Formula, Symmetry, Case, experimental value, Functional, Remark, Highest optical phonon frequency at Γ [cm^-1]
MgO, Fm-3m, +1.6% uniaxial strain along [001], "unstrained MgO (rocksalt, Fm-3m): highest zone-centre phonon = 396.5 cm⁻¹ (single crystal, 295 K, infrared reflectance)", PBEsol, without LO-TO splitting, 406
Al5ZrTaTi, "P4/mmm, #123", -, -, PBEsol, without LO-TO splitting, 319
Ti2RuAl5, P4/mmm, -, -, PBEsol, without LO-TO splitting, 352
Ni2Ta, "I4/mmm, #139", -, -, PET-OMAD-S (machine-learned potential), without LO-TO splitting, 248